Simulation summary

Calculations on In7AlN4P4 in P3m1 with DFT-r2SCAN yield a volume per atom of 20 A^3/atom.

With DFT-PBEsol, we obtain for intermetallic Cr3Co6InGa2 in Immm a volume per atom of 12 A^3/atom.

With DFT-PBEsol, we obtain for TaNb3 in Cmcm a volume per atom of 18 A^3/atom.

Calculations on cubic Hf3N4 in I-43d (under uniaxial strain of +3% in the [110] direction) with PET-OMAD-S (machine-learned potential) yield a volume per atom of 11 A^3/atom. In the lab, unstrained Hf3N4 (I-43d) shows a volume of 10.75 Å³/atom (diffraction).

Calculations on Pb3SnS4 (lead tin sulfide) in R-3m ((0001)-plane biaxial strain: +2.4%) with BEEF-vdW yield a volume per atom of 28 A^3/atom.

Calculations on LaAlSe2 in Pmn21 with DFT-PBEsol yield a volume per atom of 23 A^3/atom.

Calculations on InGeTe in R-3m with rVV10 yield a volume per atom of 33 A^3/atom.

Calculations on CaZnOS in P63mc (under uniaxial strain of -1.5% in the [11-20] direction) with DFT-PBEsol yield a volume per atom of 17 A^3/atom.

Calculations on YZr2B6 (yttrium zirconium boride) in P6/mmm with DFT-r2SCAN yield a volume per atom of 11 A^3/atom.

Calculations on Rb2PbZnF6 (rubidium lead zinc fluoride) in Fm-3m (at 7.5 GPa) with DFT-r2SCAN yield a volume per atom of 16 A^3/atom.

Calculations on Rb2HgSe in Fm-3m with PET-MAD-S 1.6 (machine-learned potential) yield a volume per atom of 35 A^3/atom.

With DFT-r2SCAN, we obtain for ordered GaP0.5Sb0.5 in I-42d a volume per atom of 24 A^3/atom.